{"compound": "ZrCrN2", "space_group": "P4/mmm, tetragonal", "method": "MACE-MPA-0 (machine-learned potential)", "GH [GPa]": 100.8, "Hill-averaged Young's modulus [GPa]": 261.9, "elastic stiffness coefficient c11 [GPa]": 372.1, "elastic stiffness coefficient c12 [GPa]": 170.6, "elastic stiffness coefficient c13 [GPa]": 115.1, "elastic stiffness coefficient c33 [GPa]": 413.4}
{"compound": "TaMo", "space_group": "Cmmm", "system": "+3.6% shear strain between [100] and [010]", "method": "PET-MAD-S 1.6 (machine-learned potential)", "softest optical mode frequency at q = 0 (negative if unstable) [1/cm]": 142.9}
{"compound": "Hf3Ni2Si3", "space_group": "Cmcm, orthorhombic", "method": "DFT (LDA)", "a-axis length [Å]": 3.785, "lattice parameter b [Å]": 9.664, "unit-cell parameter c [Å]": 12.73, "density [g/cc]": 10.51, "average nearest-neighbor distance [Å]": 2.416, "shortest center-to-vertex distance in the Si coordination polyhedron [Å]": 2.241, "experimental value": "a = 3.831, b = 9.862, c = 13.003 Å (diffraction, on the paper's own axes), density = 9.97 g/cm³ (orthorhombic, X-ray density, X-ray diffraction)"}
{"compound": "Si3C2Sn", "space_group": "P3m1, trigonal", "system": "under 8 GPa", "method": "r²SCAN+rVV10", "remark": "doubtful: the k-mesh, or the interpolation on it, may be too coarse", "mean density of states in a window of roughly ±0.2 eV centred on EF [states/eV per atom]": 0.249}